DFT results

We ran PBEsol on tetragonal CoRuV₄ (space group P4/mmm) and found that its crystallographic density D_x is 6.867 g/cm³, its mean nearest-neighbour distance is 2.404 Å, its lattice parameter along the a axis is 3.938 Å, its unit-cell parameter c is 5.672 Å and its average distance from the V site to its 9 nearest neighbors is 2.618 Å.
We ran PBEsol on cubic zirconium mononitride (+0.75% [001] uniaxial strain) and found that its crystallographic density D_x is 7.361 g/cm³, its mean nearest-neighbour distance is 2.275 Å, its smallest first-neighbour distance of nitrogen is 2.275 Å, its first-shell N bond distance (max.) is 2.294 Å and its mean lateral strain ε_lat is -0.123 %. In the lab, unstrained ZrN (cubic, Fm-3m) shows a density of 7.09 g/cm³ (298 K).
When rhombohedral Tl₃SbTe₃ (space group R3m) is calculated with PBEsol, the crystallographic density D_x is 8.033 g/cm³ and the mean nearest-neighbour distance is 3.013 Å.
When HgZnSe2 (space group R-3m) is calculated with PBEsol, the crystallographic density D_x is 8.568 g/cm³, the mean nearest-neighbour distance is 2.693 Å, the lattice parameter along the a axis is 3.860 Å, the unit-cell parameter c is 19.10 Å and the average distance from the Hg site to its 6 nearest neighbors is 2.841 Å.
When monoclinic Mg₃GeO₄ (space group Cm) is calculated with r²SCAN+rVV10, the crystallographic density D_x is 4.121 g/cm³, the mean nearest-neighbour distance is 1.992 Å, the lattice parameter along the a axis is 4.255 Å, the unit-cell parameter b is 4.178 Å, the unit-cell parameter c is 9.687 Å and the lattice angle β of the conventional cell is 101.3 °.
We ran PBEsol on Na3K2F5 (space group R-3m) and found that its crystallographic density D_x is 2.726 g/cm³, its mean nearest-neighbour distance is 2.414 Å, its lattice parameter along the a axis is 3.452 Å, its unit-cell parameter c is 42.88 Å and its average distance from the K site to its 6 nearest neighbors is 2.585 Å.
When trigonal TiSSe (space group P3m1) is calculated with PBE+D3(BJ), the crystallographic density D_x is 4.553 g/cm³, the mean nearest-neighbour distance is 2.449 Å, the lattice parameter along the a axis is 3.415 Å, the unit-cell parameter c is 5.737 Å and the average distance from the Ti site to its 6 nearest neighbors is 2.476 Å.
When rhombohedral PdCoOSe (space group R3m) is calculated with PBEsol, the crystallographic density D_x is 7.873 g/cm³, the mean nearest-neighbour distance is 2.051 Å, the lattice parameter along the a axis is 3.102 Å, the unit-cell parameter c is 19.77 Å and the average distance from the Se site to its 4 nearest neighbors is 2.266 Å.
When zinc-blende aluminium phosphide is calculated with PBE, the crystallographic density D_x is 2.305 g/cm³, the mean nearest-neighbour distance is 2.385 Å, the lattice parameter along the a axis is 5.507 Å and the average distance from the Al site to its 4 nearest neighbors is 2.385 Å. Measurements on it find a density of 2.4 g/cm³ (cubic, 300 K) and a = 5.46 Å (300 K).
We ran PBEsol on rhombohedral ordered RuSi₀.₂₅Ge₀.₇₅ (space group R3) and found that its crystallographic density D_x is 9.787 g/cm³, its mean nearest-neighbour distance is 2.423 Å, its lattice parameter along the a axis is 6.812 Å, its unit-cell parameter c is 8.237 Å and its average distance from the Ru site to its 13 nearest neighbors is 2.744 Å.
We ran PBEsol on monoclinic InBN₂ (space group Cm) and found that its crystallographic density D_x is 6.331 g/cm³, its mean nearest-neighbour distance is 1.730 Å, its lattice parameter along the a axis is 11.08 Å, its unit-cell parameter b is 2.963 Å, its unit-cell parameter c is 5.471 Å and its lattice angle β of the conventional cell is 116.1 °.
When tetragonal LiAgH₂ (space group I4₁/amd) is calculated with LDA, the crystallographic density D_x is 5.669 g/cm³, the mean nearest-neighbour distance is 1.978 Å, the lattice parameter along the a axis is 3.946 Å, the unit-cell parameter c is 8.792 Å and the first-shell ⟨d⟩ at the H site is 1.978 Å.
When rhombohedral Pd₃In₃Sn₂ (space group R3m) is calculated with PBE, the crystallographic density D_x is 8.304 g/cm³, the mean nearest-neighbour distance is 2.812 Å, the lattice parameter along the a axis is 4.532 Å, the unit-cell parameter c is 30.40 Å and the first-shell ⟨d⟩ at the In site is 3.371 Å.
When rhombohedral SnBiSbS₄ (space group R3m) is calculated with rVV10, the crystallographic density D_x is 5.294 g/cm³, the mean nearest-neighbour distance is 2.817 Å, the lattice parameter along the a axis is 4.064 Å, the unit-cell parameter c is 38.01 Å and the first-shell ⟨d⟩ at the S site is 2.888 Å.
We ran PBE on TaNbMo2 (space group P2/m) and found that its crystallographic density D_x is 11.47 g/cm³, its mean nearest-neighbour distance is 2.768 Å, its lattice parameter along the a axis is 2.834 Å, its unit-cell parameter b is 4.498 Å, its unit-cell parameter c is 5.362 Å and its lattice angle β of the conventional cell is 99.47 °.
When trigonal ordered In₀.₅Ga₀.₅Bi (space group P3m1) is calculated with PBEsol, the crystallographic density D_x is 7.196 g/cm³, the mean nearest-neighbour distance is 2.789 Å, the lattice parameter along the a axis is 4.600 Å, the unit-cell parameter c is 7.587 Å and the average distance from the Bi site to its 4 nearest neighbors is 2.828 Å.
We ran PBE on defect chalcopyrite cadmium selenogallate (space group I4̄) and found that its crystallographic density D_x is 4.986 g/cm³, its mean nearest-neighbour distance is 2.489 Å, its lattice parameter along the a axis is 5.869 Å, its unit-cell parameter c is 10.98 Å and its average distance from the Se site to its 3 nearest neighbors is 2.533 Å. When it is measured, the density is 5.32 g/cm³ (defect chalcopyrite) and a = 5.743, c = 10.756 Å (structure refinement).
We ran r²SCAN+rVV10 on Ge2Sc2Te5 (space group P-3m1) and found that its crystallographic density D_x is 5.653 g/cm³, its mean nearest-neighbour distance is 2.904 Å, its lattice parameter along the a axis is 4.166 Å, its unit-cell parameter c is 17.06 Å and its average distance from the Sc site to its 3 nearest neighbors is 2.835 Å.
When hexagonal EuAu₅ (space group P6/mmm) is calculated with PBEsol, the crystallographic density D_x is 15.51 g/cm³, the mean nearest-neighbour distance is 2.846 Å, the lattice parameter along the a axis is 5.522 Å, the unit-cell parameter c is 4.609 Å and the average distance from the Eu site to its 18 nearest neighbors is 3.460 Å. As measured, it has a = 5.576, c = 4.575 Å (diffraction).
When orthorhombic ordered Hf₀.₅Ti₀.₅VS₄ (space group Cmm2) is calculated with PBE, the crystallographic density D_x is 4.124 g/cm³, the mean nearest-neighbour distance is 2.344 Å, the lattice parameter along the a axis is 8.275 Å, the unit-cell parameter b is 8.289 Å, the unit-cell parameter c is 6.865 Å and the average distance from the S site to its 3 nearest neighbors is 2.419 Å.
When tetragonal PbCdGeS₄ (space group I4̄) is calculated with PBEsol, the crystallographic density D_x is 4.542 g/cm³, the mean nearest-neighbour distance is 2.358 Å, the lattice parameter along the a axis is 6.551 Å, the unit-cell parameter c is 8.867 Å and the average distance from the S site to its 3 nearest neighbors is 2.535 Å.
When InScSeTe2 (space group R3m) is calculated with rVV10, the crystallographic density D_x is 5.494 g/cm³, the mean nearest-neighbour distance is 2.885 Å, the lattice parameter along the a axis is 4.174 Å, the unit-cell parameter c is 29.68 Å and the average distance from the Sc site to its 6 nearest neighbors is 2.897 Å.
When rhombohedral antimony(III) bromide (space group R3̄) is calculated with PBE+D3(BJ), the crystallographic density D_x is 4.454 g/cm³, the mean nearest-neighbour distance is 2.757 Å, the lattice parameter along the a axis is 7.007 Å, the unit-cell parameter c is 19.02 Å and the average distance from the Br site to its 2 nearest neighbors is 2.832 Å. Experiment gives SbBr3 (phase not stated) a density of 4.35 g/cm³ (298 K).
We ran PBE on orthorhombic Rb₂La₂Sb₂O (space group Imm2) and found that its crystallographic density D_x is 5.069 g/cm³, its mean nearest-neighbour distance is 2.855 Å, its lattice parameter along the a axis is 5.001 Å, its unit-cell parameter b is 5.175 Å, its unit-cell parameter c is 17.93 Å and its first-shell ⟨d⟩ at the Rb site is 3.635 Å.
We ran PBEsol on tetragonal LiCuS (space group P4/nmm) and found that its crystallographic density D_x is 4.042 g/cm³ and its mean nearest-neighbour distance is 2.386 Å.
We ran r²SCAN on Hf2ZrGe2O10 (space group R3m) and found that its crystallographic density D_x is 8.276 g/cm³, its mean nearest-neighbour distance is 2.085 Å, its lattice parameter along the a axis is 3.509 Å, its unit-cell parameter c is 42.53 Å and its average distance from the Ge site to its 8 nearest neighbors is 2.088 Å.
When tetragonal TiTaWCo₉ (space group P4mm) is calculated with PBEsol, the crystallographic density D_x is 11.64 g/cm³, the mean nearest-neighbour distance is 2.488 Å, the lattice parameter along the a axis is 3.556 Å, the unit-cell parameter c is 10.64 Å and the average distance from the W site to its 12 nearest neighbors is 2.498 Å.
We ran PBE on trigonal TaCrN₂ (space group P3m1) and found that its crystallographic density D_x is 9.166 g/cm³, its mean nearest-neighbour distance is 1.931 Å, its lattice parameter along the a axis is 3.149 Å, its unit-cell parameter c is 5.504 Å and its average distance from the Cr site to its 4 nearest neighbors is 1.891 Å.
We ran PBEsol on TiTaRu2 (space group P4/mmm) and found that its crystallographic density D_x is 12.11 g/cm³, its mean nearest-neighbour distance is 2.660 Å, its lattice parameter along the a axis is 3.068 Å, its unit-cell parameter c is 6.280 Å and its average distance from the Ta site to its 14 nearest neighbors is 2.876 Å.
When monoclinic ordered Hf₁.₅Zr₁.₅GeO₈ (space group C2) is calculated with PBE, the crystallographic density D_x is 7.520 g/cm³, the mean nearest-neighbour distance is 1.961 Å, the lattice parameter along the a axis is 11.68 Å, the unit-cell parameter b is 5.035 Å, the unit-cell parameter c is 10.07 Å and the lattice angle β of the conventional cell is 115.5 °.
We ran LDA on monoclinic Be₅CdO₆ (space group Cm) and found that its crystallographic density D_x is 4.346 g/cm³, its mean nearest-neighbour distance is 1.639 Å, its lattice parameter along the a axis is 9.926 Å, its unit-cell parameter b is 2.741 Å, its unit-cell parameter c is 7.614 Å and its lattice angle β of the conventional cell is 110.8 °.
When TaGeSi (space group I4mm) is calculated with PBE, the crystallographic density D_x is 9.973 g/cm³, the mean nearest-neighbour distance is 2.735 Å, the lattice parameter along the a axis is 3.345 Å, the unit-cell parameter c is 8.386 Å and the average distance from the Ta site to its 10 nearest neighbors is 2.755 Å.